Computed values

- VFe (Pm-3m), spin polarisation off: r2SCAN meta-GGA theoretical band gap 0.00 eV
- NdNi2Al5 (Immm): r2SCAN meta-GGA heat of formation -0.62 eV atom⁻¹
- Ti4Zn2O(111) surface (C2/m): DFT (PBEsol) γ_surf 1.95 J/m^2
- InGe6Se8 (R-3): r2SCAN+rVV10 bulk elastic modulus 29 GPa
- SrBPO5 (P3121): an estimate of Ce³⁺'s light (r2SCAN+U ΔSCF and a learned potential's force constants) predicted Stokes shift ΔS of the Ce³⁺ activator 0.61 eV, predicted full width at half maximum of each of the two Ce³⁺ emission sub-bands at 300 K 311 meV
- Ba7SnNb4V4O24 (C2): HSE06 hybrid DFT theoretical band gap 2.27 eV
- Ba4Hf3S10 (I4/mmm): r2SCAN+rVV10 ρ_calc 5.35 g/cm^3, decomposition energy (negative if stable) 10 meV atom⁻¹, E_coh 5.71 eV atom⁻¹
- ScPd3Au2 (Cmmm), (010) surface: r2SCAN meta-GGA E_vac − E_F 4.59 eV
- Li2SrGeTe4 (I-42m): r2SCAN+rVV10 volume 30.1 Å3/atom
- Cs3Ta(O2)4 (cesium tetraperoxotantalate) (I-42m): r2SCAN+rVV10 bulk elastic modulus 35 GPa
- In3AlAs4 (P-43m), (210) surface: r2SCAN+rVV10 γ_surf 0.90 J/m^2
- InGa2N3 (Cmc21): the study of doping limits (r2SCAN, against HSE06's band edges) upper limit of the Fermi level under n-type doping, measured down from the CBM -1.40 eV, lowest Fermi level attainable by p-type doping, referenced to the VBM 0.11 eV
- CaV2O6 (calcium metavanadate) (C2/m): HSE06 hybrid DFT theoretical band gap 4.51 eV
- Ba3Ti2O6 (I4/mmm), O self-interstitial: r2SCAN meta-GGA (remark: in a cell of 22 atoms) interstitial oxygen binding energy 6.17 eV, lattice volume expansion due to a single oxygen interstitial -0.2 Å^3
- Li3BN2 (P21/c): HSE06 hybrid DFT net spin moment 0.00 μB per atom
- TiMoGe (Pnma): r2SCAN meta-GGA ρ_calc 7.60 g/cm^3, decomposition energy (negative if stable) -5 meV atom⁻¹, E_coh 5.24 eV atom⁻¹, density of states at the Fermi energy 0.45 per eV per atom
- Ti2VSi2 (P4/mbm): r2SCAN meta-GGA bulk elastic modulus 154 GPa
- ordered Hg0.5Cd0.5O (C2/m): G0W0 with spin-orbit coupling theoretical band gap 2.11 eV
- YIn15Sb16(041) surface (Cm): r2SCAN+rVV10 γ_surf 0.49 J/m^2
- KInCr2O8 (R-3): HSE06 hybrid DFT theoretical band gap 4.06 eV
- Ta5NbC6 (C2/m): r2SCAN meta-GGA ρ_calc 13.30 g/cm^3, decomposition energy (negative if stable) 5 meV atom⁻¹, E_coh 8.34 eV atom⁻¹, density of states at the Fermi energy 0.28 per eV per atom
- perovskite GdTiO3: r2SCAN meta-GGA maximum local magnetic moment 6.80 Bohr magnetons, magnetisation μ_0M 1.19 T, ferromagnetic stabilization energy relative to the lowest competing magnetic order -39 meV per magnetic atom [experiment: saturation moment per atom 1.2 μB (single crystal, magnetometry)]
- monoclinic gallium oxide, substitutional Co on the Ga site: r2SCAN, against HSE06's band edges donor CTL below the CB minimum 2.77 eV, depth of the deepest Co level 1.41 eV, acceptor ionization energy 3.20 eV
- La2SiO4(CN2) (P21/c): r2SCAN meta-GGA volume 13.4 Å3/atom
- Bi16O25(001) surface (I-42m): r2SCAN meta-GGA (remark: perhaps lowered by a distortion) γ_surf 0.44 J/m^2
- Ti4CN3(01-18) surface (R-3m): RPBE (remark: on (01−18), next to C and Ti) E_a(N2(g) dissociative adsorption, RPBE) 3.08 eV, RPBE energy of N2 fragments coadsorbed on neighboring sites 0.71 eV
- PrBi7Sn6O24 (P1): r2SCAN meta-GGA shear modulus of elasticity 44 GPa, elastic modulus (E) 112 GPa
- SrHf(BO3)2 (R-3): r2SCAN+rVV10 heat of formation -3.24 eV atom⁻¹
- Ta3AlC2 (P63/mmc), dilute Ge solute: r2SCAN meta-GGA germanium heat of solution 0.22 eV, solution enthalpy ΔH_sol of Ge at the solid solubility limit 0.25 eV, Ge solute misfit volume ΔV -1.3 Å^3
- ScCo3Zn9 (C2/m), (001) surface: RPBE E_ads of OH (RPBE) -0.37 eV, ΔE_Cl (RPBE) -1.28 eV, energy of adsorption of Cl minus that of OH using the Hammer–Hansen–Nørskov revised PBE (RPBE) functional -0.908 eV
- Ba6Ag5 (Immm): r2SCAN meta-GGA volume 37.0 Å3/atom
- ordered EuMg0.5Zn0.5 (P4/mmm): r2SCAN+rVV10 volume 28.2 Å3/atom